DFT results

rhombohedral NaYbS2 in R-3m, No. 166, -2% uniaxial deformation along [0001] by r2SCAN => volume 21.3 Å³/atom [lab value: unstrained NaYbS2 (R-3m): volume = 21.68 Å³/atom (293 K, diffraction)]
tetragonal Sr4V3O10 in I4/mmm, No. 139, under biaxial strain of -0.5% in the (001) plane by SevenNet-l3i5 (machine-learned potential) => energy relative to the unstrained cell 0.289 meV/atom, mean in-plane stress, positive in tension -0.713 GPa
cubic La2RuTiO6 in Fm-3m, No. 225 by AM05 (remark: doubtful: it includes the strain energy of another functional's geometry) => formation energy -2.79 eV/atom
D022 TaAl3 in I4/mmm, +1% uniaxial strain along [001] by PBE => mean transverse strain -0.158 %
trigonal BaSr2MgGe2O8 in P-3m1, No. 164, under biaxial strain of -1.5% in the (0001) plane by PBE => energy relative to the unstrained cell 4.011 meV/atom, mean in-plane stress, positive in tension -3.064 GPa
LiAg2Al in Fm-3m by r²SCAN+D3(BJ) => volume 15.0 Å³/atom [lab value: volume = 15.74 Å³/atom (diffraction)]
WS2 in P63/mmc by r²SCAN+D3(BJ)-ATM => static dielectric constant 10.6
trigonal MgZn2O3 in P3m1, No. 156, under biaxial strain of +3% in the (0001) plane by rigid-ion Morse (force field) => volume 11.6 Å³/atom